DFT results

compound, space group, system, functional, remark, result, expt.
ScF3, Pnma, -, r²SCAN+rVV10, -, atomic volume 10.5 A^3/atom, "ScF3 (Pm-3m): volume 16.15 Å³/atom (300 K, diffraction)"
monoclinic Cu₂Pb₃Si₂S₈, C2, -, r²SCAN+rVV10, -, electron effective mass m* 0.60 mₑ, -
tetragonal WAlGaO₆, P4₂nm, -, r²SCAN+rVV10, -, enthalpy of formation -2.56 eV/atom, -
orthorhombic IrTiGe (101) surface, Pnma, -, DFT-r2SCAN, -, workfunction 4.25 eV, -
orthorhombic Al₃BeAs₃I₂, C222₁, -, HSE06+D3, -, atomic volume 24.8 A^3/atom, -
tetragonal Ir₂BaB₂H, P4/mmm, -, DFT-r2SCAN, -, mass per unit volume 10.07 g/cm³; formation energy with respect to competing phases 45 meV per atom; crystal binding energy relative to isolated atoms 5.73 eV/atom; density of states at the Fermi level 0.42 per eV per atom, -
+0.6%-strained Si with Al concentration 4×10¹³ cm⁻³, -, -, VASP (r²SCAN), -, EB 37.5 meV; root-mean-square radius 2.80 nm, -
tetragonal AlGaMgTe₄, I4̄, -, r²SCAN+rVV10, -, enthalpy of formation -0.63 eV/atom, -
orthorhombic Al₃Be₂As₃I₄, C222₁, -, HSE06+D3, -, calculated band gap 2.55 eV, -
"Si: silicon with 1 Ga added and 3 Si removed, structure 2bb3f2", -, -, our DFT code (PBEsol), -, net change in energy since the start -0.47 eV, -
"4H-SiC:Al ([Al] = 10^19 cm⁻³, growth temperature 1525 °C, anion share 0.8)", -, -, VASP (PBEsol with hybrid band edges), -, log10 of the hole concentration in cm⁻³ 16.62; EA − EV 0.354 eV; log10 of the compensating charge concentration in cm⁻³ 15.82; supersaturation in energy terms -0.162 eV, -
"TiN on 1.8 nm HfO2 and 0.7 nm SiO2, cap plane with 1 Al and 2 Zr, oxygen plane with 3 vacant, contact plane with 4 vacant", -, -, drift-diffusion with the PBEsol/HSE06 barrier, -, Vth 0.310 V, -
"HfO2: monoclinic HfO2 with 3 O added, in charge state −2, structure e5166b", -, -, DFT-r2SCAN, -, net change in energy since the start -0.13 eV, -
PrMgGe, P4/nmm, (111) surface, DFT-r2SCAN, -, workfunction 3.74 eV, -
"SnSe, doped with 10^18.65 cm⁻³ Na, grown at 430 °C with anion share 1", -, -, HSE (33% exact exchange), -, EA − EV 0.00300 eV, -
monoclinic Sn₂K₂S₅, C2/c, -, DFT-HSE06, -, calculated band gap 2.40 eV, band gap 2.36 eV (monoclinic)
B2 osmium monosilicide (110) surface, -, -, DFT-r2SCAN, -, workfunction 5.10 eV, -
"SiO2: α-quartz with 1 Ge and 3 O added, and 1 Si removed, structure f059d4", -, -, our DFT code (PBEsol), -, net change in energy since the start -2.35 eV, -
trigonal Ga₂Ni₂Ge, P3̄m1, -, DFT-r2SCAN, -, shear modulus μ 60 GPa; E 157 GPa, -
monoclinic Ge₃As₂, C2/m, -, DFT-r2SCAN, -, enthalpy of formation -0.01 eV/atom, -
LiDySe2, R-3m, (0001) surface, DFT-r2SCAN, -, surface energy 0.32 J/m^2, -
tetragonal Pb₂Rh₂K, I4/mmm, -, DFT-PBE, -, net magnetic moment μ 0.00 Bohr magnetons per atom, -
monoclinic Be₇Te₅Se₂, P2₁, -, DD-r²SCANH with spin-orbit coupling, -, "bandgap difference (lowest direct − fundamental, DD-r2SCANH) 0.14 eV", -
MgInAlO4, Imma, -, "r²SCAN+U, scaled to measurement", -, Mn⁴⁺ ²E emission energy (r2SCAN+U) 1.85 eV, -
BaZn(CO3)2, R-3, -, DD-r²SCANH with spin-orbit coupling, -, "bandgap difference (lowest direct − fundamental, DD-r2SCANH) 0.00 eV", -
"SnS, doped with 10^18.8 cm⁻³ Na, grown at 400 °C with anion share 0.7", -, -, VASP (PBEsol with hybrid band edges), -, log10 of the hole concentration in cm⁻³ 18.82; EA − EV 0.00140 eV; log10 of the compensating charge concentration in cm⁻³ 12.32; supersaturation in energy terms -0.308 eV, -
"0.5 µm of Al3GaAs3P, doped to 1e15 cm⁻³", -, -, VASP (mBJ), an upper limit, base-10 logarithm of the tunnel current density at breakdown -20 A/cm², -
orthorhombic Al₃Ba, Cmcm, compare: mixture, DFT (LDA), -, LDA equilibrium volume 24.58 A^3/atom; E_f (LDA) -0.243 eV/atom, -
gamma-magnesium dihydride, Pbcn, -, DFT-HSE06, -, "calculated smallest direct band-gap energy Eg,dir 4.88 eV", -
tetragonal FeMnSr₂O₆, P4/mmm, -, DFT-r2SCAN, -, enthalpy of formation -2.43 eV/atom, -
RaCeN2, R-3m, -, DFT-r2SCAN, -, mass per unit volume 8.38 g/cm³; formation energy with respect to competing phases 38 meV per atom; crystal binding energy relative to isolated atoms 4.84 eV/atom, -
BaScCu8, R-3m, (0001) surface, DFT-r2SCAN, -, surface energy 0.67 J/m^2, -